Computed values

RbPd2Ge2 (space group I4/mmm, no. 139)
functional: r²SCAN
shear modulus μ: 10 GPa
E-modulus: 26 GPa

TaReO6 (space group R-3, no. 148)
functional: r²SCAN
shear modulus μ: 64 GPa
E-modulus: 135 GPa

Ta4V3 (space group P6/mmm, no. 191)
functional: r²SCAN
shear modulus μ: 60 GPa
E-modulus: 165 GPa

LuCuSe2 (space group P3m1, no. 156)
functional: r²SCAN
shear modulus μ: 32 GPa
E-modulus: 83 GPa

CaPd2AuSb (space group P4/nmm, no. 129)
functional: r²SCAN
shear modulus μ: 32 GPa
E-modulus: 86 GPa

KPt6TlB2 (space group P6/mmm)
functional: r²SCAN
shear modulus μ: 40 GPa
E-modulus: 110 GPa

LiV3Os4 (space group Im-3m, no. 229)
functional: r²SCAN
shear modulus μ: 149 GPa
E-modulus: 380 GPa

Zn2Be3Si5N10 (space group P1, no. 1)
functional: r²SCAN
shear modulus μ: 155 GPa
E-modulus: 377 GPa

V4Al (space group I4/mmm, no. 139)
functional: r²SCAN
shear modulus μ: 67 GPa
E-modulus: 174 GPa

TiBF (space group Cmcm)
functional: GGA-PBE
shear modulus μ: 121 GPa
E-modulus: 296 GPa

Ti3SiC2 (space group P63/mmc)
functional: GGA-PBE
shear modulus μ: 140 GPa
E-modulus: 334 GPa
measured: shear modulus = 138 GPa (speed of sound), Young's modulus = 343 GPa (300 K, resonant ultrasound spectroscopy)

Ni3HfB2O8 (space group P21/c)
functional: r2SCAN+U
shear modulus μ: 94.6 GPa
E-modulus: 241 GPa

Heusler LiPd2Si
functional: r²SCAN
shear modulus μ: 49 GPa
E-modulus: 132 GPa

Ca2OsH6 (space group Fm-3m, no. 225)
functional: r²SCAN
shear modulus μ: 44.9 GPa
E-modulus: 109 GPa

HgAu2GeTe4 (space group I222, no. 23)
functional: r2SCAN+rVV10
shear modulus μ: 14 GPa
E-modulus: 34 GPa

HoPt3 (space group Pm-3m, no. 221)
functional: GGA-PBE
shear modulus μ: 75 GPa
E-modulus: 196 GPa

Nb3W (space group Pm-3n)
functional: GGA-PBE
shear modulus μ: 17 GPa
E-modulus: 48 GPa

TiVNiAl7 (space group I4/mmm, no. 139)
functional: r²SCAN
shear modulus μ: 93 GPa
E-modulus: 224 GPa

Ag3Au2In5Se10 (space group Cm, no. 8)
functional: r2SCAN+rVV10
shear modulus μ: 11 GPa
E-modulus: 29 GPa

β-GaS (space group P63/mmc)
functional: r2SCAN+rVV10
shear modulus μ: 23 GPa
E-modulus: 57 GPa

NdCu3Ru4O12 (space group Im-3)
functional: r²SCAN
shear modulus μ: 91 GPa
E-modulus: 243 GPa

BaInGa (space group P6_3/mmc, no. 194)
functional: r²SCAN
shear modulus μ: 25 GPa
E-modulus: 61 GPa

Cs2NbSbO6 (space group C2/m, no. 12)
functional: r²SCAN
shear modulus μ: 25 GPa
E-modulus: 66 GPa

NaTl-type LiGa
functional: r²SCAN
shear modulus μ: 44 GPa
E-modulus: 103 GPa

ZrPd2 (space group I4/mmm, no. 139)
functional: r²SCAN
shear modulus μ: 31 GPa
E-modulus: 87 GPa

TlBaBiSnTe5 (space group Cmc2_1, no. 36)
functional: r2SCAN+rVV10
shear modulus μ: 15 GPa

SrMnGe (space group P4/nmm, no. 129)
functional: r²SCAN
shear modulus μ: 35.8 GPa
E-modulus: 86 GPa

Zr3Pt3BeSi2 (space group P-62m), no spin
functional: r²SCAN
shear modulus μ: 83 GPa
E-modulus: 219 GPa

NaIn2GaF6 (space group Fm-3m, no. 225)
functional: r²SCAN
shear modulus μ: 10.9 GPa
E-modulus: 31 GPa

TlAl2F7 (space group Cmcm, no. 63)
functional: r2SCAN+rVV10
shear modulus μ: 39 GPa
E-modulus: 96 GPa

Na2CdGe (space group P6_3/mmc, no. 194)
functional: r²SCAN
shear modulus μ: 23.4 GPa
E-modulus: 56 GPa

YTh2S4 (space group P4/mmm)
functional: r²SCAN
shear modulus μ: 45 GPa
E-modulus: 116 GPa